Simulation summary

Measurements on bulk MgTe (zincblende, F-43m) find a band gap of 3.4 eV (direct, low temperature). At the HSE06 level, a (110)-oriented zincblende magnesium telluride surface (slab thickness = 16.1 Å) shows a computed direct band gap of 3.212 eV. At the HSEsol level, a (11-20)-oriented surface of tin silicide SnSi₃ (space group P3m1) (H-terminated 4.0 Å slab) shows a computed direct band gap of 3.743 eV. When bulk InN (P63mc) is measured, the band gap is 0.7 eV (approximate). According to r²SCAN, a (11-20)-oriented w-indium nitride surface (slab thickness = 5.4 Å) has a computed direct band gap of 0.558 eV. In experiments on bulk CdBr2 (R-3m), the optical gap is 4.96 eV (lowest exciton absorption band). According to HSE06, an atomically thin sheet of CdCl2-type cadmium bromide (2-layer slab) has a computed direct band gap of 4.281 eV.